Computed values

At the LDA (VWN) level, cubic CFe3Hg (Pm-3m, cubic) shows a density of states within about 0.2 eV of the Fermi level of 1.155 states/eV per atom, a spin polarisation near the Fermi level of -42.93 % and a largest spin moment on one atom of 1.528 μB. At the DFT-PBEsol level, MgMn4O8 (R-3m) (spins alternating (11-20) planes) shows a magnetic moment of 0.1 μB per atom. According to WC, cubic GaIn2K (F-43m, cubic) has a lowest optical phonon at the zone centre (negative if imaginary) of 72.05 cm⁻¹. At the PBE+D3(BJ) level, tetragonal CaFe2O8Sb2Sr2 (I4/mmm, tetragonal) shows a volume of 14 Å³ per atom. When unstrained Mg2Ge (Fm-3m) is measured, the bulk modulus is 54.6 GPa (single crystal, from measured single-crystal elastic constants). According to PET-MAD-S 1.6+D3(BJ) (machine-learned potential), cubic magnesium germanide (Mg2Ge) (Fm-3m, cubic) (on the lattice of Mg2Sn) has a bulk modulus of 28 GPa. According to PBE+D3(BJ), rhombohedral Mo2PTe2 (R-3m, rhombohedral) has a density of states within about 0.2 eV of the Fermi level of 0.957 states/eV per atom, a spin polarisation near the Fermi level of 34.03 % and a largest spin moment on one atom of 0.288 μB. At the DFT-PBE level, Pb3Zr2TiO9 (Amm2) (at 4 GPa) shows a hole mass (harmonic mean over directions) of 0.555 m_e. At the WC level, tetragonal dimolybdenum boride (I4/mcm, tetragonal) shows a density of states within about 0.2 eV of the Fermi level of 0.715 states/eV per atom. At the DFT-PBEsol level, orthorhombic MoSi6W2 (C222, orthorhombic) (-2.4% biaxial strain in the (100) plane) shows a longest distance from Si to its first shell of neighbours of 2.675 Å and a strain normal to the (100) plane of 1.267 %. According to PET-MAD-S 1.6 (machine-learned potential), a sheet of GeSb2Te4 (+2% uniaxial strain along a shortest lattice vector) has an energy relative to the unstrained cell of 1.983 meV/atom and a uniaxial stress, positive in tension of 1.416 N/m. According to PET-OMat-S+D3(BJ) (machine-learned potential), orthorhombic B6N7Sb (Fmm2, orthorhombic) has a lowest optical phonon at the zone centre (negative if imaginary) of -326.1 cm⁻¹. According to DFT-PBEsol, a sheet of VSe2 (+0.5% biaxial strain in its plane) (remark: not the ground state) has a mean distance to the nearest neighbour of 2.465 Å, a height between the outermost atoms of 3.155 Å, a shortest distance from V to its first shell of neighbours of 2.465 Å and a longest distance from V to its first shell of neighbours of 2.465 Å.